{"formula": "Ag3Ni", "sg": "C2/m", "xc": "EAM (force field)", "volume [Å³ per atom]": 15.9}
{"formula": "PtTaZr", "sg": "P4/nmm", "xc": "AM05", "volume [Å³ per atom]": 18.5}
{"formula": "SnGdN", "sg": "P4/nmm", "case": "under 0.5 GPa pressure", "xc": "GGA-PBEsol", "volume [Å³ per atom]": 21.0}
{"formula": "PtNiF6", "sg": "R-3", "case": "under biaxial strain of -0.75% in the (10-10) plane", "xc": "GGA-PBEsol", "volume [Å³ per atom]": 11.8, "measured": "unstrained PtNiF6 (R-3): volume 12.00 Å³/atom (diffraction)"}
{"formula": "Hf3S3Se2Te", "sg": "P3m1", "case": "+2.25% biaxial strain in the (0001) plane", "xc": "rVV10", "volume [Å³ per atom]": 25.9}
{"formula": "TiW2SiC4", "sg": "P3m1", "case": "under biaxial strain of +1% in the (0001) plane", "xc": "PET-MAD-S 1.6 (machine-learned potential)", "volume [Å³ per atom]": 12.3}
{"formula": "Sn2Rh", "sg": "I4/mcm", "xc": "TM", "volume [Å³ per atom]": 19.3, "measured": "volume 19.25 Å³/atom (diffraction)"}
{"formula": "AgPd2B", "sg": "R3m", "xc": "PET-OMat-S (machine-learned potential)", "volume [Å³ per atom]": 14.4}
{"formula": "CdNaRbF6", "sg": "P312", "xc": "GGA-PBEsol", "volume [Å³ per atom]": 19.0}
{"formula": "Cu2SbPS8", "sg": "C2", "xc": "PBEsol+D3(BJ)", "volume [Å³ per atom]": 21.4}
{"formula": "CuAgHgGeS3Te", "sg": "P1", "xc": "PET-OMat-S (machine-learned potential)", "volume [Å³ per atom]": 24.1}
{"formula": "tungsten mononitride", "sg": "Fm-3m", "xc": "GGA-PBEsol", "volume [Å³ per atom]": 10.1, "measured": "WN (P-6m2): volume 10.23 Å³/atom (diffraction)"}
{"formula": "CsAgO2", "sg": "C2/c", "xc": "MS1", "volume [Å³ per atom]": 25.3}
{"formula": "wurtzite magnesium selenide", "sg": "P6_3mc", "xc": "r2SCAN meta-GGA", "volume [Å³ per atom]": 26.3}
{"formula": "In4AgNi", "sg": "P4/mmm", "case": "under 6 GPa pressure", "xc": "r2SCAN-L", "volume [Å³ per atom]": 20.6}
{"formula": "CuAgLa2", "sg": "Fm-3m", "xc": "r2SCAN meta-GGA", "volume [Å³ per atom]": 26.1}